First-principles data

[DFT (PBEsol)] Pt3Ag in Cmmm, orthorhombic, uniaxially strained by -1.5% along [001], zero transverse strain: DOS within ~0.2 eV of EF = 0.857 states/eV per atom, energy difference ΔE with respect to the unstrained lattice = 4.725 meV/atom, axial stress under uniaxial loading (tensile positive) = -6.720 GPa
[r²SCAN+rVV10] Ge2Al2O5 in P-3m1, trigonal, keeping the Ge2Ga2O5 lattice: mean nearest-neighbor separation = 2.090 Å, mean distance between the aluminum site and the 3 closest atoms = 1.868 Å
[PET-OMat-S (machine-learned potential)] TiNiAl in Amm2, +3% uniaxial strain along [010]: cell volume per atom = 14.3 Å³ per atom
[DFT (PBE)] SnGeSTe in Cm, -2% uniaxial strain along [010]: energy difference ΔE with respect to the unstrained lattice = 1.824 meV/atom, axial stress under uniaxial loading (tensile positive) = -1.034 GPa
[CHGNet 0.3.0 (machine-learned potential)] lutetium tantalate (LuTaO4) in P2/c, monoclinic: minimum optical phonon frequency ω_min at the Γ point (imaginary modes negative) = 76.73 cm-1
[DFT (PBE)] Pb2NBr in R-3m, rhombohedral, keeping the Pb2NI lattice: DOS within ~0.2 eV of EF = 0.129 states/eV per atom
[non-SCC DFTB (tight binding)] rock-salt silicon carbide, (001) in-plane biaxial strain of +3%: cell volume per atom = 12.0 Å³ per atom; vs lab value: unstrained SiC (R3m): volume = 10.33 Å³/atom (diffraction)
[mBJ] ordered Ga0.5Al0.5As0.5Sb0.5 in P3m1, trigonal, (0001) in-plane biaxial strain of +1%: calculated smallest valence-to-conduction band gap at the same k-point = 0.863 eV